Computed values

crystal	symmetry	system	measured	method	remark	result
CaC2	P-1	starting from P-1 structure 2	-	DFT-PBEsol	-	static dielectric constant 9.4
SnPb2STe2	C2/c	-	-	DFT-PBEsol	doubtful: it relaxed to a cell whose proportions differ from the given one's by over 8%	theoretical band gap 0.00 eV
Hf6MnAsP	P-6	spins antiparallel between neighbouring (0001) planes	-	optPBE-vdW	doubtful: it includes the strain energy of another functional's geometry	energy relative to the ferromagnetic start 26.29 meV per Mn atom
Ni2CuSn	Fm-3m	uniaxial strain ε = +0.75% along [001]	unstrained Ni2CuSn (Fm-3m): volume = 13.05 Å³/atom (diffraction)	DFT-PBEsol	-	volume 12.8 Å³ per atom
TaTi4W5	P4/mmm	-	-	r2SCAN+D3(BJ)+SOC	-	density of states within about 0.2 eV of the Fermi level 1.440 states/eV per atom
ordered Ga0.2Al0.8P0.8As0.2	R3m	shear strain of +2.4% between the [0001] and [11-20] directions	-	DFT (LDA)	-	hole mass (harmonic mean over directions) 0.311 m_e
ordered In0.75Ga0.25As0.5Sb0.5	Pmm2	uniaxial strain ε = -0.5% along [010]	-	DFT-r2SCAN	-	lattice constant a 4.390 Å; lattice constant b 4.392 Å; lattice constant c 12.53 Å; density 5.552 g/cm³; mean distance to the nearest neighbour 2.652 Å; shortest distance from As to its first shell of neighbours 2.557 Å
Fe8Al3	R-3m	spin polarisation off	-	OFR2	-	volume 10.8 Å³ per atom
cinnabar-type HgSe	P3_221	shear strain of +1.2% between the [11-20] and [1-100] directions	unstrained HgSe (F-43m): refractive index = 3.46 (at 589 nm)	GW (G0W0@HSE06)	-	onset of strong absorption (10 per μm) 2.909 eV; reflectance at 589 nm 29.97 %; refractive index at 589 nm 3.413; extinction coefficient at 589 nm 0.140; refractive index at 193 nm 1.472; extinction coefficient at 193 nm 2.132
ordered Cd0.875Hg0.125S0.875Se0.125	R3m	uniaxial strain ε = +1% along [0001]	-	DFT-PBEsol	doubtful: the gap is so narrow that the bands may be crossed or inverted	theoretical band gap 0.12 eV
C4H3F2N	Pbca	at 2 GPa	-	GW (G0W0@r2SCAN)	-	theoretical band gap 5.91 eV
WCo4NiSi9	R3m	-3.6% uniaxial strain along [1-100], other dimensions held	-	DFT-r2SCAN	-	mean distance to the nearest neighbour 2.254 Å; shortest distance from Ni to its first shell of neighbours 2.284 Å; longest distance from Ni to its first shell of neighbours 2.462 Å
ordered LaCo2Mg0.5Zn0.5	Amm2	in the Sc2Co4MgZn lattice	-	DFT-PBEsol	-	density of states within about 0.2 eV of the Fermi level 0.433 states/eV per atom
C10H10O2S2	C2/c	(010) plane strained biaxially by +0.75%	-	r2SCAN+rVV10	-	energy relative to the unstrained cell 0.126 meV/atom; mean in-plane stress, positive in tension 0.238 GPa
Zr4C2AsO	R-3m	-	-	SevenNet-l3i5 (machine-learned potential)	-	elastic constant C44 67.17 GPa; Poisson's ratio (Hill average) 0.342; longitudinal speed of sound in a polycrystal 6.459 km/s; transverse speed of sound in a polycrystal 3.165 km/s; elastic Debye temperature 430.9 K
C3H9Br2IS	C2/c	at 4 GPa	-	DFT-HSE06	-	theoretical band gap 3.37 eV
C20H24N4O10	P-1	at 1.5 GPa	C20H24N4O10 (P-1): a = 7.981, b = 12.549, c = 12.711 Å (single crystal, 90 K, single-crystal X-ray diffraction, on the paper's own axes)	HSE06+D3	-	lattice constant a 7.763 Å; lattice constant b 12.15 Å; lattice constant c 12.37 Å; density 1.613 g/cm³; mean distance to the nearest neighbour 1.143 Å; shortest distance from H to its first shell of neighbours 0.982 Å
TiRuSb2O8	Amm2	-	-	DFT-PBEsol	-	formation energy -1.61 eV per atom
CoV3P4	Pm	-	-	DFT-r2SCAN	-	volume 12.9 Å³ per atom
Mg2LuBiO6	R3	-	-	MS0	doubtful	hole mass (harmonic mean over directions) 2.431 m_e
Sc4CP2	I4/mmm	-	-	PET-OMat-S (machine-learned potential)	-	shear modulus (Hill average) 51.44 GPa; Young's modulus (Hill average) 132.0 GPa; elastic constant C11 203.2 GPa; elastic constant C12 26.61 GPa; elastic constant C13 59.91 GPa; elastic constant C33 219.5 GPa
Ba2NbIrO6	Fm-3m	-	-	DFT-PBEsol	-	bulk modulus 192 GPa
Fe3Co4Ge2	P-3m1	-	-	PBEsol+SOC	-	magnetic moment 1.38 μB per atom
Rh3Li2	R-3m	-	-	DFT-PBEsol	-	formation energy -0.01 eV per atom
TeO3	R-3c	-0.8% uniaxial strain along [0001]	-	PET-OMAD-S (machine-learned potential)	-	energy relative to the unstrained cell 0.350 meV/atom; uniaxial stress, positive in tension -1.147 GPa
AuZn2Pb	P4/mmm	on the lattice of AuZn2Ga	-	SCAN	-	density of states within about 0.2 eV of the Fermi level 0.273 states/eV per atom; mean Fermi velocity 11.11 10⁵ m/s
In2B3N4As	Imm2	(001) plane strained biaxially by +3%	-	r2SCAN+D3(BJ)	-	volume 11.9 Å³ per atom
PtMo2Se2Te4	P-6m2	-1% biaxial strain in the (0001) plane	-	DFT (LDA)	-	density of states within about 0.2 eV of the Fermi level 0.379 states/eV per atom
NbO2	Pbca	-	-	TPSS	-	reflectance at 589 nm 36.84 %; refractive index at 589 nm 2.360; extinction coefficient at 589 nm 1.912; refractive index at 193 nm 1.669; extinction coefficient at 193 nm 1.228
MgZrBi	P4/nmm	-	-	SG4	-	formation energy -0.41 eV per atom
Sb2O3	Cmcm	-	Sb2O3 (phase not stated): band gap = 4.2 eV	HSE06@PBE	-	theoretical band gap 2.19 eV
MgLaNi4	F-43m	(001) plane strained biaxially by -3%	unstrained MgLaNi4 (F-43m): band gap = 0 eV (a metal, no gap)	DFT-r2SCAN	-	theoretical band gap 0.00 eV